Computed values

formula  symmetry  system  expt.  method  remark  calculated minimum direct band gap [eV]
pyrite FeS2  Pa-3  -  -  r²SCAN  -  0.705
perovskite CsCdF3  -  ε_biax = +2% in the (001) plane  -  HSE06@PBE  -  6.423
MgO  -  -  band gap = 7.6 eV  GW (G0W0@PBE)  -  7.162
K4ZnAs2  R-3m  at 0.5 GPa  -  HSE06@PBE  -  1.472
MgPbSnSe3  P3m1  -  -  PBEsol  doubtful: the gap is so narrow that the bands may be crossed or inverted  0.119
GaAlN2  R3m  ε_biax = +1.6% in the (0001) plane  -  PBE0@PBE  -  4.473
InI  Cmcm  external pressure of 2 GPa  -  PBE0  -  1.725
cubic CsCdCl3  Pm-3m  at 0.5 GPa  CsCdCl3 (P63/mmc) at ambient pressure: optical gap = 4.75 eV (optical absorption)  PBE0  -  4.138
MgSe2  Pa-3  in the unit cell of MgTe2  -  PBEsol  -  1.462
GaBP2  R3m  +3.6% [0001]/[1-100] shear strain  -  PBEsol  doubtful: the gap is so narrow that the bands may be crossed or inverted  1.204
ZnSe  -  external pressure of 1 GPa  ZnSe (F-43m) at ambient pressure: band gap = 2.7 eV (bulk)  PBEsol+D3  -  1.262
rutile GeO2  P4_2/mnm  ε_biax = +0.5% in the (001) plane  unstrained GeO2 (rutile, P42/mnm): band gap = 4.68 eV (10 K, optical absorption)  HSE06@PBE  -  3.354
Y2O2S  P-3m1  in the unit cell of La2O2S  -  PBE  -  2.577
wurtzite ZnS  -  ε_biax = +0.75% in the (0001) plane  unstrained ZnS (2H, P63mc): band gap = 3.91 eV (2 K, gap at Gamma)  rSCAN  -  2.780
zinc-blende GaP  F-43m  -  smallest direct gap = 2.78 eV (zincblende, 300 K, at zone centre)  GW (G0W0@PBEsol)  -  2.747
HgMgS2  P3m1  -  -  GLLB-SC  -  1.865
InP  -  external pressure of 4 GPa  InP (zinc blende, F-43m) at ambient pressure: band gap = 1.34 eV (300 K)  HSE06  -  1.809
rocksalt BaTe  Fm-3m  uniaxial strain ∥ [001]: +1.5%, transverse dimensions constant  -  PBE0@PBE  -  3.299
rock-salt BaSe  Fm-3m  at 1.5 GPa  BaSe (NaCl structure, Fm-3m) at ambient pressure: smallest direct gap = 3.66 eV (2 K, at X)  GW (G0W0@PBE)  -  3.203
normal spinel Mg2SnO4  Fd-3m  -  -  PBE  -  1.719
InAl2P2As  I-4m2  in the unit cell of InAl2P2Sb  -  LDA  -  1.231
2H-AgInO2  P63/mmc  -  AgInO2 (3-layer polytype, R-3m): smallest direct gap = 3.0 eV (powder, diffuse reflectance)  r²SCAN0  -  3.649
PbTiO3  P4mm  ε_biax = +2.25% in the (001) plane  -  GW (G0W0@PBEsol)  -  3.511
zinc-blende GaAs  F-43m  at 6 GPa  GaAs (zincblende, F-43m) at ambient pressure: band gap = 1.43 eV  HSE06@PBE  -  1.914